First-principles data

monoclinic SnPbO3 (space group C2/m) by r2SCAN+rVV10 => mean atomic volume 14.8 Å³/atom; vs measured: SnPbO3 (Fd-3m): volume 15.39 Å³/atom (diffraction)
AgCuIn2Te4 (space group I-4), at 4 GPa by hybrid DFT (HSE06) => mean atomic volume 30.0 Å³/atom
Ga4NAs2Sb (space group I-42m), at 0.5 GPa by DFT (PBEsol) => mean atomic volume 20.1 Å³/atom
tetragonal ZnNiSr2N (space group P4/mmm) by DFT-LDA => mean atomic volume 19.6 Å³/atom
rhombohedral Ti2InC (space group R3m) by r2SCAN+SOC => mean atomic volume 15.0 Å³/atom
monoclinic AlSc5N6 (space group P2/m) by DFT (r2SCAN) => mean atomic volume 10.9 Å³/atom
trigonal CoCs2S2F (space group P-3m1), uniaxial [0001] strain of +1.5% by r2SCAN+rVV10 => mean atomic volume 21.9 Å³/atom
BaPdGe3 (space group I4mm), -1% uniaxial strain along [110] by optB88-vdW => mean atomic volume 22.6 Å³/atom
hexagonal SnTi4C2Se (space group P-6m2) by DFT (r2SCAN) => mean atomic volume 14.2 Å³/atom
triclinic Nb2Co3O8 (space group P-1) by DFT (r2SCAN) => mean atomic volume 10.9 Å³/atom
rhombohedral BiLi2CsBr6 (space group R-3), (10-10)-plane biaxial strain: +1% by DFT (r2SCAN) => mean atomic volume 37.9 Å³/atom
rhombohedral SnNaP (space group R3m) by hybrid DFT (HSE06) => mean atomic volume 26.0 Å³/atom